ScYOsMg (space group F-43m) / PET-MAD-S 1.6 (machine-learned potential) / E_form -0.24 eV per atom
FeNbSe4, sheet / PBE (remark: doubtful: it includes the strain energy of another functional's geometry) / E_form -0.55 eV per atom
FeCoNi2B4 (space group Pm, No. 6) / PBEsol (remark: doubtful: it includes the strain energy of another functional's geometry) / E_form -0.39 eV per atom
β-Si3N4, initial symmetry P63/m / PBE / E_form -1.09 eV per atom [measured: formation enthalpy -828 kJ/mol, or -1.226 eV/atom (powder, 298.15 K, fluorine combustion calorimetry)]
Hg2WO4 (space group I4/mmm, No. 139) / PBE / E_form -1.10 eV per atom [measured: Hg2WO4 (phase not stated): formation enthalpy -958 kJ/mol (298 K)]
Sc2YN3 (space group Immm, No. 71) / PET-OMat-S (machine-learned potential) / E_form -1.86 eV per atom
Sr2CaHf2O7 (space group I4mm, No. 107) / MACE-MPA-0+D3(BJ) (machine-learned potential) / E_form -3.49 eV per atom
PNbS5 (space group Pm, No. 6) / PBE / E_form -0.37 eV per atom
ZnO (space group P4_2/mnm, No. 136) / SevenNet-0+D3(BJ) (machine-learned potential) / E_form -1.44 eV per atom [measured: ZnO (P63mc): formation enthalpy -348.28 kJ/mol (298.15 K)]
ZrSiS4 (space group R-3m, No. 166) / r2SCAN / E_form -0.60 eV per atom
ferroelectric LiTaO3 (space group R3c, No. 161) / PBEsol / E_form -2.79 eV per atom [measured: formation enthalpy -1416 kJ/mol (rhombohedral, powder, 298 K, oxide melt solution calorimetry with thermochemical cycle)]
ZrGeSiO6 (space group P2, No. 3) / PBE / E_form -2.48 eV per atom